Computed values

When Ba$_{2}$GeP$_{2}$ in P2$_{1}$/c is calculated with PBEsol, the calculated widest band gap in the vicinity of the Fermi level is 0.516 eV and the calculated energy gap between occupied and unoccupied states is 0.516 eV.
When Ba$_\text{Sr}$ in SrCaGe in P31m (1 in 9) is calculated with HISS, the calculated widest band gap in the vicinity of the Fermi level is 0.348 eV and the calculated energy gap between occupied and unoccupied states is 0.348 eV.
When CdAl2S4 (I-4) is measured, the band gap is 3.82 eV (single crystal, 295 K, transmittance and reflectance). When defect chalcopyrite CdAl$_{2}$S$_{4}$ in I$\bar{4}$ is calculated with HSE06+D3(BJ), the calculated widest band gap in the vicinity of the Fermi level is 3.968 eV and the calculated energy gap between occupied and unoccupied states is 3.968 eV.
When In$_\text{i}^{0}$ in InGa$_{6}$P$_{7}$ in P1 (28-atom cell) is calculated with r2SCAN, the calculated widest band gap in the vicinity of the Fermi level is 0.539 eV and the calculated energy gap between occupied and unoccupied states is 0.000 eV.
When Bi$_\text{Mg}$ in MgVO$_{3}$ in Cmcm (1 in 6) is calculated with PBEsol (remark: doubtful: the cell isn't fully relaxed), the calculated widest band gap in the vicinity of the Fermi level is 2.218 eV and the calculated energy gap between occupied and unoccupied states is 0.243 eV.
We ran r2SCAN on As$_\text{Ta}$ in M-type LuTaO$_{4}$ (1 in 4) and found that its calculated widest band gap in the vicinity of the Fermi level is 4.855 eV and its calculated energy gap between occupied and unoccupied states is 4.855 eV.
When Cs$_\text{Au}^{0}$ in CsAuTe in Pmma (24-atom cell) is calculated with HSE06, the calculated widest band gap in the vicinity of the Fermi level is 2.161 eV and the calculated energy gap between occupied and unoccupied states is 2.161 eV.
When MgAuCuO4 in Imma is calculated with HSE06 (remark: doubtful), the calculated widest band gap in the vicinity of the Fermi level is 1.434 eV.
We ran B1WC on Cl$_\text{S}$ (site 7 of 7) in Sn$_{2}$Pt$_{2}$S$_{7}$Se in Pm (1 in 14) and found that its calculated widest band gap in the vicinity of the Fermi level is 1.141 eV, its calculated energy gap between occupied and unoccupied states is 1.141 eV, its net μ$_{spin}$ per cell is 0.993 μB and its highest spin magnetic moment among all atomic sites is 0.418 μB.
We ran PBEsol on Zn$_\text{Mg}^{0}$ in Mg$_{2}$HgZn$_{2}$Te$_{5}$ in Imm2 (30-atom cell) and found that its calculated widest band gap in the vicinity of the Fermi level is 0.833 eV and its calculated energy gap between occupied and unoccupied states is 0.833 eV.
We ran HSE06 on Al$_\text{N}$ in AgBC$_{4}$N$_{4}$ in P$\bar{4}$3m (1 in 16) and found that its calculated widest band gap in the vicinity of the Fermi level is 2.782 eV, its calculated energy gap between occupied and unoccupied states is 2.782 eV, its net μ$_{spin}$ per cell is 2 μB and its highest spin magnetic moment among all atomic sites is 0.771 μB.
We ran HSE03 on Bi$_\text{As}$ in Ga$_{3}$PAsSb in P$\bar{4}$m2 (1 in 4) and found that its calculated widest band gap in the vicinity of the Fermi level is 0.674 eV and its calculated energy gap between occupied and unoccupied states is 0.674 eV.